chalcopyrite-type CuPN2, In incorporated on the Cu sublattice (InCu), 25% In substitution by DFT-PBEsol → calculated maximum gap around the Fermi energy 0.553 eV, calculated energy gap between occupied and unoccupied states 0.000 eV
Br1 In1 O4 Sb2 [No. 123], I incorporated on the Br sublattice (IBr), 1 out of 4 by DFT-PBEsol → calculated maximum gap around the Fermi energy 0.827 eV, calculated energy gap between occupied and unoccupied states 0.827 eV
Cu1 Pt2 S4 [No. 10], Zn incorporated on the Cu sublattice (ZnCu), 1 out of 4 by hybrid DFT (HSE06) → calculated maximum gap around the Fermi energy 0.895 eV, calculated energy gap between occupied and unoccupied states 0.000 eV
Bi2 Ge3 O9 [No. 176], Sr incorporated on the Bi sublattice (SrBi), 1 out of 4 by LAK → calculated maximum gap around the Fermi energy 3.427 eV, calculated energy gap between occupied and unoccupied states 0.340 eV
chalcopyrite MgSiP2, Pd incorporated on the Si sublattice (PdSi), 1 out of 16 by hybrid DFT (HSE06) → calculated maximum gap around the Fermi energy 0.694 eV, calculated energy gap between occupied and unoccupied states 0.694 eV, total spin moment per cell 2 μ_B, maximum site-projected spin moment 0.391 μ_B; vs observed: undoped MgSiP2 (chalcopyrite, I-42d): band gap = 2.34 eV (UV-vis-NIR transmittance)
Al1 F6 Fr2 Li1 [No. 164], neutral Ar interstitial (Ar_i), supercell of 30 atoms by r2SCAN+D4 → calculated maximum gap around the Fermi energy 7.338 eV, calculated energy gap between occupied and unoccupied states 7.338 eV
SiSSe [C2/m] by TASK → calculated maximum gap around the Fermi energy 3.625 eV, calculated energy gap between occupied and unoccupied states 3.625 eV
MoO3-II, Lu incorporated on the Mo sublattice (LuMo), 1 out of 8 by hybrid DFT (HSE06) → calculated maximum gap around the Fermi energy 2.280 eV, calculated energy gap between occupied and unoccupied states 2.280 eV, total spin moment per cell 3 μ_B, maximum site-projected spin moment 1.562 μ_B; vs observed: undoped MoO3 (Pnma): band gap = 2.9 eV